DFT results

Calculations on NaBF4 [P212121] with r2SCAN meta-GGA yield a mean atomic volume of 11.5 Å^3/atom. In the lab, NaBF4 (Cmcm) shows a volume of 12.11 Å³/atom (diffraction).
Calculations on KI [#187] with r2SCAN meta-GGA yield a mean atomic volume of 45.0 Å^3/atom. Experiment gives KI (Fm-3m) a volume of 44.09 Å³/atom (diffraction).
With DFT (PBE), we obtain for elpasolite-type Cs2KAgF6 a mean atomic volume of 20.8 Å^3/atom. In experiments on Cs2KAgF6 (Fm-3m), the volume is 19.31 Å³/atom (diffraction).
With r²SCAN+rVV10, we obtain for RbMn(OH)4 [P-1] a mean atomic volume of 10.3 Å^3/atom.
Calculations on Cs3AgCd2Sn2 [#12] (no spin) with r2SCAN meta-GGA yield a mean atomic volume of 40.9 Å^3/atom.
Calculations on NbI4 [#9] with r²SCAN+rVV10 yield a mean atomic volume of 35.7 Å^3/atom.
Calculations on Hg3ZnSe4 [#121] with r²SCAN+rVV10 yield a mean atomic volume of 27.2 Å^3/atom.
Calculations on SnO [#215] with DFT (PBE) yield a mean atomic volume of 25.0 Å^3/atom. Experimentally, SnO (P4/nmm) has a volume of 17.48 Å³/atom (diffraction).
With r²SCAN+rVV10, we obtain for SrCaCu2O4 [#123] a mean atomic volume of 12.2 Å^3/atom.
With r²SCANh, we obtain for LuTaO4 [I41/a] a mean atomic volume of 11.8 Å^3/atom. As measured, LuTaO4 (P2/c) has a volume of 11.92 Å³/atom (diffraction).
Calculations on RbAg2FeV2O8 [P-3] with r2SCAN meta-GGA yield a mean atomic volume of 13.7 Å^3/atom.
Calculations on La2Pt3Ge5 [#72] with r2SCAN meta-GGA yield a mean atomic volume of 19.6 Å^3/atom.
Calculations on AsN3S20Cl4 [#1] with r²SCAN+D4 yield a mean atomic volume of 27.6 Å^3/atom.
Calculations on RbMnBr4 [#148] with DFT (PBE) yield a mean atomic volume of 35.2 Å^3/atom.
With r²SCAN+rVV10, we obtain for KCuS [#155] a mean atomic volume of 25.1 Å^3/atom.
Calculations on Li2ZrBr4Cl2 [#9] with r2SCAN meta-GGA yield a mean atomic volume of 26.9 Å^3/atom.
Calculations on K2CuFeCl6 [#83] with r²SCAN+U+rVV10 yield a mean atomic volume of 22.7 Å^3/atom.
Calculations on C6Cl6 [P-1] with r²SCAN+rVV10 yield a mean atomic volume of 18.0 Å^3/atom.
With r2SCAN meta-GGA, we obtain for Tl2PtCl4 [#123] a mean atomic volume of 30.8 Å^3/atom.
Calculations on MnRhP [#189] with DFT (PBE) yield a mean atomic volume of 13.2 Å^3/atom.
With r2SCAN meta-GGA, we obtain for Rh5PtB2 [#31] a mean atomic volume of 12.1 Å^3/atom.
With r2SCAN meta-GGA, we obtain for AgNO3 [#161] a mean atomic volume of 12.6 Å^3/atom. In experiments on AgNO3 (Pbca), the volume is 12.97 Å³/atom (diffraction).
With r2SCAN meta-GGA, we obtain for LiTaO2 [#160] a mean atomic volume of 9.6 Å^3/atom.
Calculations on LaH2 [#62] with DFT (PBE) yield a mean atomic volume of 13.9 Å^3/atom. When LaH2 (Fm-3m) is measured, the volume is 15.09 Å³/atom (diffraction).